Calculated properties

PBEsol predicts that Li4Si2S5O (space group Cm) has a lowest optical phonon at the zone centre (negative if imaginary) of 21.71 cm⁻¹.

r²SCAN gives V3Al2C2N3 (space group R3m) (-3% biaxial strain in the (10-10) plane) a density of states within about 0.2 eV of the Fermi level of 0.359 states/eV per atom, an energy relative to the unstrained cell of 34.44 meV/atom and a mean in-plane stress, positive in tension of -22.02 GPa.

AM05 gives orthorhombic dichromium boride (uniaxial strain ∥ [100]: +4.5%) (remark: doubtful: the average over energy may be far from the value at the Fermi level itself, and can even change the other way) a density of states within about 0.4 eV of the Fermi level of 0.847 states/eV per atom.

PBEsol gives Heusler TiCo2Al (space group Fm-3m) (+1% uniaxial strain along [001]) a volume of 12.0 Å³/atom.

PBEsol predicts that PtGe4 (space group P3121) (remark: doubtful: the average over energy may be far from the value at the Fermi level itself, and can even change the other way) has a density of states within about 0.4 eV of the Fermi level of 0.270 states/eV per atom.

HSE06 predicts that Cs2PbHgCl6 (space group Fm-3m) has a formation energy of -1.44 eV/atom.

r²SCAN predicts that CaAg2GeO4 (space group I222) (lattice fixed to that of SrAg2GeO4) has a mean distance to the nearest neighbour of 1.991 Å and a mean distance from the Ca site to its 4 nearest neighbours of 2.547 Å.

PET-OMat-S (machine-learned potential) predicts that Ta3WS6 (space group R3) has a shear modulus (Hill average) of 42.05 GPa, a Young's modulus (Hill average) of 113.8 GPa, an elastic constant C11 of 146.3 GPa, an elastic constant C12 of 102.9 GPa, an elastic constant C13 of 126.2 GPa and an elastic constant C33 of 194.7 GPa.

r²SCAN predicts that Ti3Cu4SiGe (space group P-62c) has a formation energy of -0.41 eV/atom.

LDA predicts that CaTiIrAl (space group F-43m) (remark: without LO-TO splitting) has a highest zone-center phonon frequency of 329 cm-1.

r²SCAN gives MnB4 (manganese tetraboride) (space group Immm) (under biaxial strain of +1.2% in the (100) plane) a volume of 7.4 Å³/atom. Measurements on unstrained MnB4 (C2/m) find a volume of 7.33 Å³/atom (diffraction).

r²SCAN gives TiPdAu6 (space group C2/m) a density of states within about 0.2 eV of the Fermi level of 0.555 states/eV per atom.

PBEsol gives FeNiCu2 (space group I-4m2) a density of states within about 0.2 eV of the Fermi level of 0.845 states/eV per atom, a mean Fermi velocity of 2.733 10⁵ m/s, a spin polarisation near the Fermi level of -63.24 %, a largest spin moment on one atom of 2.716 μB, a magnetocrystalline anisotropy (positive for an easy axis) of -0.050 meV/atom and a magnetocrystalline anisotropy per volume (positive for an easy axis) of -0.724 MJ/m³.

r²SCAN predicts that ScAuS2 (space group R-3m) has a formation energy of -1.12 eV/atom.

HSE06 predicts that La2CrAlO6 (space group P4/mmm) (lattice fixed to that of Ac2CrAlO6) has a shear modulus (Hill average) of 115.3 GPa, a Young's modulus (Hill average) of 281.0 GPa, an elastic constant C11 of 324.2 GPa, an elastic constant C12 of 86.33 GPa, an elastic constant C13 of 89.29 GPa and an elastic constant C33 of 320.4 GPa.

r²SCAN predicts that Y4AsP2Sb (space group P2/m) has a volume of 25.0 Å³/atom.

r²SCAN gives Lu3NbO7 (space group Pnma) a calculated band gap of 3.24 eV. As measured, Lu3NbO7 (alloy, Fm-3m) has a band gap of 3.8 eV (absorption edge in optical transmission).

HSE06 predicts that Na2MnF6 (space group P-31m) (remark: doubtful) has a hole mass (harmonic mean over directions) of 5.881 m_e.

B1WC predicts that AgAuGeO2 (space group C2/c) has a calculated smallest direct gap of 1.794 eV.

rev-vdW-DF2 predicts that W2MoSe4Te2 (space group P3m1) (+1.5% biaxial strain in the (0001) plane, other dimensions held) (remark: doubtful) has a hole mass (harmonic mean over directions) of 1.052 m_e.

HSE06 gives Ta7Co (space group Im-3m) (lattice fixed to that of V7Co) a net magnetic moment of 0.09 μB/atom.

MACE-MPA-0 (machine-learned potential) predicts that SiSn (space group F-43m) has a volume of 27.3 Å³/atom.

GAM gives VWO5 (space group Cm) a largest spin moment on one atom of 0.960 μB.

MACE-MPA-0 (machine-learned potential) predicts that MoSi4C5 (space group R3m) (under biaxial strain of -0.5% in the (0001) plane) has a volume of 10.8 Å³/atom.